Relaxed structures from a DFT study of Ge on P's site in GaP (F-43m)

They can include metastable forms and reference structures, such as a clean host or a free molecule. Learned potentials proposed many of the starting structures, and made any amorphous part.

A periodic cell (Ga27GeP26, charge -1), relaxed in r2SCAN:
54
Lattice="-8.178 0 8.178 0 8.178 8.178 -8.178 8.178 0" pbc="T T T"
Ga -5.448 2.733 2.727
Ga -8.18 5.465 2.729
Ga -10.894 8.176 2.729
Ga -8.181 10.903 2.732
P -4.084 4.098 4.09
P -6.803 6.814 4.093
P -9.551 9.547 4.101
Ga -5.464 5.46 5.448
Ga -8.179 8.175 5.443
Ga -8.174 2.726 5.469
Ga -2.724 2.725 5.45
Ga -13.625 8.176 5.459
P -6.796 4.096 6.81
P -9.534 6.808 6.819
P -4.082 6.816 6.808
P -12.25 9.547 6.801
P -6.813 9.542 6.81
P -9.54 12.275 6.812
Ga -10.884 2.727 8.178
Ga -8.173 5.437 8.18
Ga -13.623 5.465 8.172
Ga -16.345 8.182 8.186
Ga -10.909 8.175 8.174
Ga -5.447 8.179 8.173
Ga -13.618 10.903 8.171
Ga -8.178 10.91 8.174
Ga -10.901 13.637 8.187
P -12.258 6.812 9.549
P -6.812 6.813 9.541
P -9.542 9.541 9.539
P -4.083 9.541 9.542
Ge -14.992 9.562 9.538
P -12.256 12.276 9.528
P -6.812 12.273 9.54
P -9.546 14.989 9.532
P -9.544 4.097 9.556
Ga -10.904 5.46 10.89
Ga -13.637 8.185 10.892
Ga -8.18 8.179 10.906
Ga -10.916 10.906 10.904
Ga -13.629 13.617 10.902
P -9.543 6.816 12.271
P -12.264 9.527 12.266
P -6.81 9.54 12.27
P -15.003 12.275 12.273
P -9.535 12.258 12.267
P -12.267 14.987 12.265
Ga -10.902 8.202 13.627
Ga -13.627 10.906 13.613
Ga -16.342 13.637 13.63
Ga -10.901 13.625 13.63
P -9.538 9.525 14.993
P -12.265 12.258 14.995
P -14.999 14.989 14.986

A periodic cell (Ga27GeP26, charge +1), relaxed in r2SCAN with forces of up to 0.11 eV/Å left:
54
Lattice="-8.178 0 8.178 0 8.178 8.178 -8.178 8.178 0" pbc="T T T"
Ga -8.175 5.454 2.724
Ga -5.43 8.171 2.751
P -4.09 4.069 4.082
P -6.806 6.79 4.097
P -9.516 9.528 4.068
Ga -5.445 5.46 5.445
Ga -8.159 8.182 5.449
Ga -2.726 2.744 5.45
Ga -10.901 5.457 5.452
Ga -0.004 5.46 5.455
P -6.83 4.103 6.797
P -9.547 6.829 6.807
P -4.083 6.801 6.811
P -12.286 9.529 6.837
P -6.805 9.536 6.815
P -9.535 12.244 6.817
Ga -5.446 2.838 8.17
Ga -13.628 5.455 8.178
Ga -8.183 5.481 8.17
Ga -2.718 5.459 8.17
Ga -10.906 8.183 8.194
Ga -5.446 8.177 8.173
Ga -8.17 10.898 8.183
P -9.553 4.101 9.523
P -12.257 6.793 9.546
P -6.812 6.812 9.541
Ge -14.99 9.49 9.539
P -9.538 9.535 9.546
P -4.087 9.534 9.533
P -6.812 12.259 9.539
P -9.546 14.968 9.533
P -12.248 12.28 9.561
Ga -8.181 2.838 10.915
Ga -10.909 5.462 10.907
Ga -5.439 5.484 10.913
Ga -8.181 8.177 10.905
Ga -2.718 8.185 10.885
Ga -10.901 10.899 10.914
Ga -5.457 10.897 10.896
P -9.541 6.8 12.268
P -12.253 9.523 12.277
P -6.82 9.534 12.265
P -14.969 12.281 12.285
P -9.54 12.263 12.27
P -12.253 15.009 12.277
Ga -10.902 8.189 13.627
Ga -5.467 8.185 13.633
Ga -13.615 10.899 13.63
Ga -8.185 10.899 13.629
P -9.549 9.521 14.98
P -12.26 12.262 14.993
P -14.996 14.966 14.982
Ga -8.196 8.171 16.329
Ga -10.899 10.898 16.345

A periodic cell (Ga27GeP26, charge +1, atomic moments summing to 1.2 μB), relaxed in r2SCAN with forces of up to 0.16 eV/Å left:
54
Lattice="-8.178 0 8.178 0 8.178 8.178 -8.178 8.178 0" pbc="T T T"
Ga -8.163 5.464 2.724
Ga -0.064 2.775 2.775
P -4.091 4.087 4.084
P -6.803 6.814 4.095
P -9.554 9.516 4.107
Ga -2.724 2.754 5.45
Ga -5.45 5.458 5.449
Ga -10.9 5.454 5.452
Ga -8.165 8.175 5.463
Ga -2.725 8.167 5.45
Ga -5.445 10.902 5.466
P -6.824 4.088 6.803
P -9.537 6.808 6.816
P -4.091 6.808 6.82
P -12.246 9.516 6.797
P -6.81 9.538 6.82
P -9.53 12.264 6.822
Ga -5.401 2.775 8.107
Ga -13.63 5.464 8.187
Ga -8.174 5.456 8.18
Ga -2.72 5.46 8.169
Ga -10.89 8.177 8.187
Ga -5.454 8.178 8.181
Ga -8.168 10.905 8.185
Ga -2.74 10.905 8.174
P -9.551 4.089 9.529
P -12.259 6.814 9.546
P -6.812 6.807 9.54
P -9.532 9.539 9.541
P -4.092 9.538 9.539
P -6.811 12.271 9.541
P -9.536 14.994 9.544
Ge -14.979 9.515 9.554
P -12.256 12.258 9.553
Ga -10.906 5.46 10.906
Ga -5.454 5.454 10.899
Ga -8.172 8.178 10.898
Ga -2.738 8.178 10.896
Ga -10.886 10.901 10.909
Ga -5.454 10.905 10.897
Ga -13.571 8.186 10.963
P -9.533 6.809 12.262
P -12.236 9.546 12.294
P -6.813 9.538 12.26
P -14.98 12.259 12.275
P -9.534 12.276 12.261
P -12.265 14.981 12.265
Ga -8.181 5.46 13.63
Ga -5.456 8.177 13.613
Ga -8.178 10.905 13.612
P -9.568 9.552 14.962
P -12.269 12.276 14.996
P -14.989 14.993 14.992
Ga -8.239 8.193 16.285

A periodic cell (Ga27GeP26, atomic moments summing to 0.6 μB), relaxed in r2SCAN with forces of up to 0.15 eV/Å left:
54
Lattice="-8.178 0 8.178 0 8.178 8.178 -8.178 8.178 0" pbc="T T T"
Ga -2.719 0.001 2.717
Ga -8.177 5.459 2.727
Ga -5.443 8.175 2.735
P -4.088 4.083 4.087
P -6.806 6.802 4.096
P -9.533 9.536 4.084
Ga -2.725 2.737 5.449
Ga -5.454 5.461 5.447
Ga -8.168 8.178 5.447
Ga -8.18 2.723 5.459
Ga -10.9 5.451 5.452
P -6.815 4.099 6.803
P -9.54 6.819 6.813
P -4.083 6.809 6.81
P -12.269 9.536 6.819
P -6.809 9.539 6.813
P -9.538 12.259 6.815
Ga -10.893 2.722 8.172
Ga -5.443 2.789 8.17
Ga -13.626 5.459 8.176
Ga -8.178 5.46 8.175
Ga -2.721 5.46 8.178
Ga -10.906 8.179 8.185
Ga -5.446 8.179 8.173
Ga -8.173 10.903 8.179
P -9.549 4.099 9.538
P -12.257 6.803 9.547
P -6.811 6.814 9.54
Ge -14.992 9.522 9.539
P -9.539 9.538 9.543
P -4.084 9.538 9.538
P -12.251 12.278 9.546
P -6.812 12.266 9.54
P -9.547 14.978 9.534
Ga -8.18 2.789 10.912
Ga -10.906 5.461 10.899
Ga -5.446 5.463 10.906
Ga -8.179 8.178 10.906
Ga -10.908 10.9 10.909
Ga -5.452 10.903 10.9
P -9.542 6.809 12.269
P -12.258 9.525 12.272
P -6.815 9.538 12.268
P -14.985 12.279 12.28
P -9.537 12.261 12.267
P -12.259 14.997 12.271
Ga -8.175 5.46 13.631
Ga -10.902 8.195 13.628
Ga -5.458 8.179 13.633
Ga -13.621 10.902 13.623
P -9.544 9.524 14.986
P -12.262 12.261 14.994
P -14.997 14.977 14.983
Ga -8.184 8.173 16.343

A periodic cell (Ga27GeP26, charge +2, atomic moments summing to 0.6 μB), relaxed in r2SCAN with forces of up to 0.11 eV/Å left:
54
Lattice="-8.178 0 8.178 0 8.178 8.178 -8.178 8.178 0" pbc="T T T"
Ga -5.454 5.461 0.011
Ga -8.162 5.461 2.722
Ga -2.732 5.463 2.736
Ga -0.069 2.821 2.783
P -4.093 4.073 4.082
P -6.806 6.804 4.096
P -9.541 9.506 4.094
Ga -2.724 2.76 5.45
Ga -5.441 5.461 5.446
Ga -10.9 5.459 5.452
Ga -0.011 5.463 5.455
Ga -8.159 8.179 5.466
Ga -2.725 8.167 5.451
Ga -5.441 10.901 5.473
P -6.835 4.089 6.798
P -9.541 6.813 6.811
P -4.091 6.802 6.821
P -12.259 9.506 6.81
P -6.807 9.534 6.822
P -9.528 12.251 6.824
Ga -5.394 2.82 8.101
Ga -8.178 5.472 8.176
Ga -2.717 5.464 8.162
Ga -10.888 8.181 8.194
Ga -5.454 8.179 8.182
Ga -8.164 10.901 8.188
Ga -2.746 10.905 8.172
P -9.553 4.088 9.518
P -12.258 6.806 9.544
P -6.813 6.804 9.54
P -9.53 9.535 9.544
P -4.093 9.534 9.536
P -6.811 12.264 9.541
P -9.537 14.986 9.546
Ge -14.98 9.486 9.553
P -12.253 12.258 9.564
Ga -5.451 5.47 10.902
Ga -8.172 8.179 10.898
Ga -2.74 8.183 10.89
Ga -10.88 10.9 10.911
Ga -5.458 10.901 10.893
Ga -13.563 8.183 10.974
P -9.533 6.803 12.261
P -12.233 9.544 12.297
P -6.816 9.534 12.259
P -14.968 12.259 12.279
P -9.536 12.276 12.262
P -12.261 14.987 12.269
Ga -5.462 8.181 13.61
Ga -8.181 10.905 13.605
P -9.571 9.55 14.959
P -12.267 12.276 14.994
P -14.986 14.984 14.99
Ga -8.246 8.191 16.276

A periodic cell (Ga64GeP63, charge -1), relaxed in r2SCAN:
128
Lattice="-10.904 0 10.904 0 10.904 10.904 -10.904 10.904 0" pbc="T T T"
Ga -0.009 2.732 2.734
Ga -10.905 8.194 2.727
Ga -13.617 10.903 2.727
Ga -8.174 10.897 2.729
P -4.092 4.089 4.088
P -6.816 6.814 4.088
P -9.528 9.525 4.106
P -12.286 12.279 4.108
Ga -5.454 5.452 5.449
Ga -10.905 10.903 5.438
Ga -10.906 5.455 5.454
Ga -13.63 8.177 5.452
Ga -8.185 8.174 5.456
Ga -16.353 10.902 5.454
Ga -13.636 13.627 5.457
P -6.815 4.09 6.812
P -9.539 6.814 6.816
P -4.09 6.817 6.814
P -12.267 9.541 6.814
P -6.816 9.542 6.815
P -14.993 12.268 6.815
P -9.539 12.266 6.806
P -12.267 14.993 6.817
Ga -10.905 2.727 8.194
Ga -13.629 5.45 8.178
Ga -8.184 5.457 8.173
Ga -2.725 5.452 8.179
Ga -16.356 8.177 8.177
Ga -10.907 8.175 8.174
Ga -5.455 8.182 8.179
Ga -19.081 10.904 8.191
Ga -13.632 10.902 8.175
Ga -8.181 10.907 8.175
Ga -16.35 13.627 8.172
Ga -10.9 13.626 8.172
P -9.527 4.105 9.526
P -12.266 6.814 9.542
P -6.815 6.817 9.541
P -14.994 9.541 9.54
P -9.542 9.539 9.54
P -4.09 9.542 9.541
P -17.7 12.28 9.521
P -12.268 12.268 9.54
P -6.814 12.268 9.54
P -14.99 14.993 9.541
P -9.541 14.993 9.539
P -12.267 17.718 9.541
Ga -13.614 2.728 10.902
Ga -8.169 2.732 10.895
Ga -10.906 5.438 10.902
Ga -16.353 5.455 10.901
Ga -19.081 8.194 10.902
Ga -13.633 8.176 10.901
Ga -8.182 8.175 10.907
Ga -16.37 10.903 10.903
Ga -10.905 10.904 10.902
Ga -5.45 10.907 10.907
Ga -0.005 10.897 10.899
Ga -13.635 13.626 10.908
Ga -8.178 13.631 10.902
Ga -16.352 16.361 10.91
Ga -10.901 16.36 10.907
Ga -13.635 19.078 10.909
P -12.283 4.106 12.281
P -14.992 6.814 12.268
P -9.541 6.806 12.267
P -17.702 9.524 12.28
P -12.268 9.539 12.266
P -6.814 9.539 12.268
Ge -20.446 12.271 12.266
P -15.002 12.266 12.269
P -9.541 12.266 12.267
P -4.08 12.266 12.265
P -17.704 15.009 12.253
P -12.269 14.994 12.266
P -6.814 14.993 12.267
P -14.994 17.719 12.265
P -9.541 17.727 12.267
P -12.285 20.428 12.254
Ga -13.635 5.457 13.624
Ga -16.351 8.174 13.623
Ga -10.901 8.175 13.627
Ga -13.632 10.907 13.627
Ga -8.177 10.903 13.631
Ga -16.372 13.631 13.631
Ga -10.905 13.632 13.63
Ga -5.448 13.626 13.625
Ga -19.081 16.343 13.631
Ga -13.633 16.359 13.632
Ga -8.182 16.36 13.626
Ga -16.353 19.079 13.633
P -12.267 6.817 14.993
P -14.992 9.542 14.992
P -9.539 9.539 14.994
P -17.706 12.252 15.006
P -12.268 12.268 14.994
P -6.814 12.267 14.994
P -20.459 15.009 15.008
P -14.994 14.991 14.991
P -9.541 14.993 14.994
P -17.72 17.718 14.992
P -12.266 17.719 14.991
P -14.992 20.445 14.992
Ga -19.081 13.632 16.34
Ga -13.628 8.182 16.353
Ga -16.352 10.913 16.359
Ga -10.901 10.907 16.358
Ga -13.634 13.633 16.359
Ga -8.182 13.626 16.36
Ga -21.802 16.361 16.36
Ga -16.357 16.355 16.355
Ga -19.079 19.079 16.359
P -12.267 9.542 17.718
P -14.993 12.264 17.719
P -9.543 12.266 17.727
P -17.721 14.991 17.718
P -12.265 14.991 17.72
P -20.446 17.719 17.718
P -14.993 17.716 17.719
P -17.719 20.446 17.72
Ga -13.634 10.912 19.078
Ga -16.352 13.633 19.078
Ga -19.08 16.359 19.079
Ga -21.802 19.078 19.077
P -12.281 12.252 20.431
P -14.992 14.991 20.447
P -17.721 17.719 20.446
P -20.458 20.429 20.428

A periodic cell (Ga64GeP63, atomic moments summing to 0.6 μB), relaxed in r2SCAN:
128
Lattice="-10.904 0 10.904 0 10.904 10.904 -10.904 10.904 0" pbc="T T T"
Ga -8.176 5.457 2.728
Ga -10.902 8.186 2.724
Ga -5.446 8.171 2.725
Ga -13.619 10.901 2.72
Ga -8.159 10.893 2.748
P -4.088 4.089 4.085
P -6.81 6.814 4.094
P -9.53 9.519 4.105
P -12.266 12.273 4.088
Ga -13.627 8.177 5.449
Ga -10.898 10.902 5.441
Ga -8.175 13.626 5.449
Ga -2.729 2.734 5.455
Ga -10.905 5.452 5.453
Ga -5.451 5.452 5.453
Ga -8.179 8.171 5.458
P -6.819 4.089 6.815
P -9.546 6.816 6.813
P -4.089 6.816 6.815
P -12.265 9.541 6.812
P -6.811 9.537 6.81
P -14.992 12.254 6.815
P -9.543 12.264 6.814
P -12.264 14.993 6.815
Ga -5.449 2.734 8.174
Ga -13.63 5.452 8.178
Ga -8.182 5.469 8.166
Ga -2.728 5.453 8.177
Ga -16.359 8.176 8.181
Ga -10.903 8.18 8.177
Ga -5.453 8.183 8.179
Ga 0.001 8.171 8.172
Ga -19.087 10.901 8.188
Ga -13.625 10.901 8.183
Ga -8.174 10.903 8.172
Ga -10.9 13.631 8.179
P -9.541 4.11 9.52
P -12.269 6.82 9.539
P -6.814 6.812 9.539
P -14.996 9.541 9.542
P -9.538 9.541 9.54
P -4.083 9.537 9.537
P -17.72 12.273 9.542
P -12.264 12.268 9.544
P -6.812 12.264 9.538
P -14.993 14.992 9.545
P -9.54 14.995 9.543
P -12.272 17.717 9.536
Ga -8.171 2.793 10.893
Ga -16.355 5.452 10.903
Ga -10.907 5.458 10.901
Ga -5.441 5.469 10.906
Ga -19.084 8.186 10.906
Ga -13.631 8.18 10.905
Ga -8.178 8.178 10.904
Ga -2.732 8.172 10.905
Ga -16.367 10.901 10.91
Ga -10.902 10.902 10.906
Ga -5.446 10.903 10.9
Ga -0.018 10.895 10.882
Ga -13.629 13.63 10.908
Ga -8.175 13.63 10.901
Ga -2.723 13.625 10.901
Ga -10.906 16.361 10.902
P -12.286 4.109 12.267
P -14.995 6.816 12.262
P -9.54 6.812 12.268
P -17.705 9.52 12.278
P -12.269 9.541 12.27
P -6.813 9.542 12.264
Ge -20.445 12.24 12.267
P -14.995 12.264 12.265
P -9.541 12.269 12.267
P -4.087 12.263 12.27
P -17.699 15.013 12.266
P -12.265 14.994 12.268
P -6.817 14.994 12.266
P -14.991 17.72 12.272
P -9.541 17.716 12.267
P -12.281 20.424 12.256
Ga -10.911 2.793 13.64
Ga -13.641 5.468 13.627
Ga -10.904 8.178 13.63
Ga -5.451 8.181 13.63
Ga -13.636 10.903 13.633
Ga -8.18 10.903 13.628
Ga -16.36 13.626 13.633
Ga -10.907 13.63 13.633
Ga -5.453 13.63 13.626
Ga -19.077 16.361 13.635
Ga -13.631 16.357 13.631
P -12.268 6.812 14.994
P -14.998 9.537 14.997
P -9.544 9.542 14.995
P -17.701 12.258 15.011
P -12.27 12.263 14.996
P -6.818 12.268 14.99
P -20.445 15.014 15.015
P -14.993 14.991 14.994
P -9.542 14.994 14.991
P -17.716 17.724 14.996
P -12.264 17.716 14.99
P -14.99 20.445 14.993
Ga -10.902 5.469 16.368
Ga -13.629 8.183 16.355
Ga -8.179 8.181 16.357
Ga -16.349 10.912 16.364
Ga -10.908 10.903 16.363
Ga -5.457 10.902 16.351
Ga -13.633 13.63 16.359
Ga -8.182 13.631 16.355
Ga -16.356 16.356 16.356
P -12.272 9.536 17.724
P -14.993 12.267 17.719
P -9.538 12.263 17.722
P -17.718 14.991 17.719
P -12.267 14.991 17.719
P -20.44 17.72 17.721
P -14.993 17.72 17.719
P -17.719 20.445 17.722
Ga -13.638 10.912 19.073
Ga -16.353 13.63 19.079
Ga -10.907 13.625 19.084
Ga -19.081 16.357 19.08
P -12.285 12.257 20.426
P -14.992 14.991 20.445
P -17.722 17.716 20.448
P -20.456 20.423 20.429

A periodic cell (Ga27GeP26, charge +2, net moment 1 μB), relaxed in HSE06:
54
Lattice="-8.178 0 8.178 0 8.178 8.178 -8.178 8.178 0" pbc="T T T"
Ga -5.455 5.457 0.014
Ga -8.159 5.457 2.721
Ga -2.73 5.459 2.743
Ga -0.114 2.884 2.822
Ga -5.352 8.157 2.833
P -4.091 4.069 4.083
P -6.803 6.799 4.101
P -9.53 9.489 4.084
Ga -5.433 5.457 5.448
Ga -2.723 2.762 5.452
Ga -10.901 5.458 5.451
Ga -0.018 5.46 5.456
Ga -8.146 8.171 5.475
Ga -2.723 8.164 5.452
Ga -5.438 10.894 5.481
P -6.85 4.096 6.79
P -9.543 6.819 6.811
P -4.089 6.805 6.819
P -12.27 9.489 6.82
P -6.806 9.537 6.825
P -9.528 12.247 6.824
Ga -5.358 2.882 8.056
Ga -8.176 5.483 8.176
Ga -2.716 5.461 8.155
Ga -10.881 8.173 8.207
Ga -5.451 8.177 8.181
Ga -8.161 10.898 8.191
Ga -2.757 10.901 8.166
P -9.559 4.094 9.502
P -12.256 6.803 9.548
P -6.813 6.812 9.54
P -9.528 9.537 9.546
P -4.095 9.538 9.535
P -6.811 12.269 9.542
P -9.538 14.985 9.544
Ge -14.972 9.43 9.559
P -12.253 12.26 9.575
Ga -5.453 5.479 10.9
Ga -8.172 8.177 10.9
Ga -2.747 8.176 10.88
Ga -10.874 10.893 10.915
Ga -5.46 10.899 10.892
P -9.534 6.805 12.262
P -6.817 9.538 12.256
P -12.226 9.55 12.306
P -14.956 12.262 12.281
P -9.537 12.284 12.258
P -12.262 14.992 12.267
Ga -5.473 8.174 13.602
Ga -8.186 10.901 13.594
P -9.578 9.563 14.951
P -12.271 12.284 14.994
P -14.988 14.982 14.989
Ga -8.284 8.169 16.237

A periodic cell (Ga27GeP26, net moment 1 μB), relaxed in HSE06:
54
Lattice="-8.178 0 8.178 0 8.178 8.178 -8.178 8.178 0" pbc="T T T"
Ga -8.177 5.453 2.726
Ga -5.425 8.157 2.754
P -4.089 4.082 4.085
P -6.809 6.795 4.099
P -9.527 9.53 4.078
Ga -5.449 5.46 5.448
Ga -2.724 2.741 5.45
Ga -10.901 5.449 5.452
Ga -8.162 8.175 5.451
P -6.825 4.108 6.795
P -9.543 6.821 6.809
P -4.085 6.812 6.812
P -12.275 9.529 6.825
P -6.809 9.54 6.816
P -9.536 12.26 6.817
Ga -0.022 8.157 8.147
Ga -5.437 2.82 8.162
Ga -13.626 5.453 8.176
Ga -8.179 5.468 8.174
Ga -2.722 5.46 8.174
Ga -10.902 8.174 8.19
Ga -5.447 8.178 8.175
Ga -8.172 10.902 8.18
P -9.555 4.107 9.528
P -12.255 6.797 9.545
P -6.812 6.817 9.541
Ge -14.991 9.497 9.54
P -9.537 9.54 9.543
P -4.087 9.54 9.538
P -6.812 12.266 9.54
P -9.548 14.973 9.536
P -12.246 12.285 9.554
Ga -8.187 2.82 10.918
Ga -10.905 5.46 10.904
Ga -5.444 5.47 10.908
Ga -8.178 8.178 10.905
Ga -2.722 8.176 10.889
Ga -10.903 10.898 10.912
Ga -5.454 10.902 10.899
P -9.54 6.811 12.267
P -12.251 9.529 12.279
P -6.814 9.54 12.265
P -14.976 12.287 12.286
P -9.538 12.264 12.268
P -12.256 15 12.273
Ga -8.179 5.46 13.631
Ga -10.902 8.187 13.628
Ga -5.462 8.175 13.629
Ga -13.618 10.899 13.628
Ga -8.183 10.898 13.631
P -9.551 9.528 14.979
P -12.262 12.263 14.993
P -14.994 14.972 14.98
Ga -10.898 10.898 16.347

A periodic cell (Ga27GeP26, charge -1), relaxed in HSE06:
54
Lattice="-8.178 0 8.178 0 8.178 8.178 -8.178 8.178 0" pbc="T T T"
Ga -5.448 2.733 2.727
Ga -8.18 5.465 2.729
Ga -10.894 8.176 2.729
Ga -8.181 10.903 2.732
P -4.084 4.098 4.09
P -6.803 6.814 4.093
P -9.551 9.547 4.101
Ga -5.464 5.46 5.448
Ga -8.179 8.175 5.443
Ga -8.174 2.726 5.469
Ga -2.724 2.725 5.45
Ga -13.625 8.176 5.459
P -6.796 4.096 6.81
P -9.534 6.808 6.819
P -4.082 6.816 6.808
P -12.25 9.547 6.801
P -6.813 9.542 6.81
P -9.54 12.275 6.812
Ga -10.884 2.727 8.178
Ga -8.173 5.437 8.18
Ga -13.623 5.465 8.172
Ga -16.345 8.182 8.186
Ga -10.909 8.175 8.174
Ga -5.447 8.179 8.173
Ga -13.618 10.903 8.171
Ga -8.178 10.91 8.174
Ga -10.901 13.637 8.187
P -12.258 6.812 9.549
P -6.812 6.813 9.541
P -9.542 9.541 9.539
P -4.083 9.541 9.542
Ge -14.992 9.562 9.538
P -12.256 12.276 9.528
P -6.812 12.273 9.54
P -9.546 14.989 9.532
P -9.544 4.097 9.556
Ga -10.904 5.46 10.89
Ga -13.637 8.185 10.892
Ga -8.18 8.179 10.906
Ga -10.916 10.906 10.904
Ga -13.629 13.617 10.902
P -9.543 6.816 12.271
P -12.264 9.527 12.266
P -6.81 9.54 12.27
P -15.003 12.275 12.273
P -9.535 12.258 12.267
P -12.267 14.987 12.265
Ga -10.902 8.202 13.627
Ga -13.627 10.906 13.613
Ga -16.342 13.637 13.63
Ga -10.901 13.625 13.63
P -9.538 9.525 14.993
P -12.265 12.258 14.995
P -14.999 14.989 14.986

A periodic cell (Ga27GeP26, charge +1, net moment 2 μB), relaxed in HSE06 with forces of up to 0.13 eV/Å left:
54
Lattice="-8.178 0 8.178 0 8.178 8.178 -8.178 8.178 0" pbc="T T T"
Ga -5.452 5.459 0.012
Ga -8.161 5.459 2.724
Ga -2.729 5.459 2.736
Ga -0.09 2.806 2.797
Ga -5.368 8.165 2.813
P -4.089 4.082 4.085
P -6.809 6.809 4.103
P -9.553 9.504 4.106
Ga -2.724 2.753 5.45
Ga -5.44 5.457 5.448
Ga -10.9 5.452 5.452
Ga -0.011 5.459 5.453
Ga -8.162 8.172 5.473
Ga -2.724 8.163 5.451
Ga -5.441 10.899 5.473
P -6.833 4.096 6.792
P -9.539 6.807 6.814
P -4.09 6.811 6.82
P -12.247 9.504 6.799
P -6.81 9.54 6.823
P -9.532 12.259 6.821
Ga -5.382 2.805 8.08
Ga -8.174 5.463 8.179
Ga -2.72 5.459 8.162
Ga -10.881 8.173 8.19
Ga -5.452 8.178 8.18
Ga -8.167 10.903 8.185
Ga -2.75 10.905 8.171
P -9.558 4.095 9.519
P -12.252 6.811 9.543
P -6.813 6.814 9.539
P -9.529 9.54 9.542
P -4.095 9.541 9.539
P -6.811 12.268 9.541
Ge -14.972 9.491 9.559
P -12.253 12.261 9.561
P -9.541 14.994 9.551
Ga -5.455 5.461 10.898
Ga -8.173 8.179 10.9
Ga -2.748 8.177 10.895
Ga -10.879 10.899 10.912
Ga -5.454 10.904 10.898
P -9.533 6.811 12.262
P -6.814 9.541 12.257
P -12.227 9.553 12.303
P -14.971 12.263 12.279
P -9.535 12.282 12.26
P -12.264 14.98 12.265
Ga -5.457 8.176 13.603
Ga -8.181 10.905 13.603
P -9.577 9.563 14.953
P -12.27 12.282 14.995
P -14.981 14.992 14.986
Ga -8.267 8.175 16.257

A periodic cell (Ga27GeP26, charge +1), relaxed in HSE06:
54
Lattice="-8.178 0 8.178 0 8.178 8.178 -8.178 8.178 0" pbc="T T T"
Ga -2.73 5.458 2.735
Ga -5.408 8.152 2.775
P -4.091 4.067 4.083
P -6.804 6.784 4.1
P -9.501 9.513 4.053
Ga -2.725 2.748 5.45
Ga -5.439 5.458 5.447
Ga -10.901 5.456 5.451
Ga -0.009 5.456 5.454
Ga -8.144 8.175 5.455
Ga -5.439 10.895 5.459
P -6.841 4.112 6.795
P -9.553 6.841 6.801
P -4.086 6.802 6.814
P -6.804 9.538 6.821
P -9.535 12.242 6.819
P -12.301 9.511 6.851
Ga -5.425 2.89 8.148
Ga -0.036 8.152 8.127
Ga -8.188 5.492 8.166
Ga -2.719 5.457 8.165
Ga -10.9 8.176 8.21
Ga -5.447 8.174 8.176
Ga -8.166 10.898 8.187
Ga -2.726 10.894 8.167
P -9.555 4.111 9.513
P -12.256 6.787 9.549
P -6.812 6.813 9.54
Ge -14.99 9.449 9.544
P -9.533 9.538 9.548
P -4.091 9.54 9.532
P -6.812 12.266 9.54
P -9.549 14.961 9.531
P -12.248 12.287 9.571
Ga -8.195 2.889 10.931
Ga -5.437 5.495 10.915
Ga -8.178 8.174 10.905
Ga -2.723 8.178 10.869
Ga -10.896 10.893 10.913
Ga -5.459 10.898 10.894
Ga -8.176 13.627 10.903
P -9.539 6.802 12.266
P -12.246 9.531 12.286
P -6.821 9.539 12.26
P -14.959 12.29 12.287
P -9.543 12.263 12.271
P -12.247 15.02 12.281
Ga -10.903 8.18 13.628
Ga -5.482 8.176 13.625
Ga -8.187 10.894 13.623
P -9.557 9.527 14.972
P -12.257 12.263 14.989
P -14.999 14.958 14.977
Ga -13.627 13.627 16.354

A periodic cell (Ga27GeP26, charge +2, net moment 1 μB), relaxed in DD-RSH-CAM:
54
Lattice="-8.178 0 8.178 0 8.178 8.178 -8.178 8.178 0" pbc="T T T"
Ga -5.456 5.459 0.016
Ga -8.157 5.459 2.72
Ga -2.731 5.457 2.741
Ga -0.112 2.88 2.82
Ga -5.349 8.158 2.835
P -4.091 4.069 4.083
P -6.803 6.8 4.101
P -9.53 9.488 4.084
Ga -5.434 5.455 5.447
Ga -2.723 2.758 5.452
Ga -10.901 5.458 5.451
Ga -0.015 5.458 5.456
Ga -8.146 8.171 5.475
Ga -2.723 8.16 5.452
Ga -5.437 10.894 5.482
P -6.852 4.097 6.789
P -9.543 6.82 6.811
P -4.089 6.803 6.82
P -12.269 9.489 6.82
P -6.805 9.537 6.825
P -9.528 12.246 6.824
Ga -5.361 2.879 8.058
Ga -8.176 5.483 8.176
Ga -2.715 5.458 8.157
Ga -10.88 8.173 8.207
Ga -5.451 8.175 8.181
Ga -8.161 10.897 8.191
Ga -2.758 10.901 8.165
P -9.56 4.095 9.5
P -12.256 6.803 9.547
P -6.813 6.813 9.54
P -9.527 9.538 9.547
P -4.095 9.539 9.535
P -6.811 12.268 9.542
P -9.537 14.986 9.545
Ge -14.973 9.437 9.559
P -12.252 12.26 9.576
Ga -5.453 5.479 10.9
Ga -8.173 8.175 10.901
Ga -2.748 8.176 10.88
Ga -10.872 10.893 10.916
Ga -5.459 10.899 10.893
P -9.533 6.803 12.263
P -6.818 9.539 12.256
P -12.223 9.553 12.309
P -14.955 12.262 12.282
P -9.536 12.287 12.257
P -12.262 14.992 12.267
Ga -5.472 8.174 13.602
Ga -8.187 10.902 13.593
P -9.581 9.565 14.948
P -12.272 12.287 14.995
P -14.987 14.983 14.989
Ga -8.285 8.17 16.235
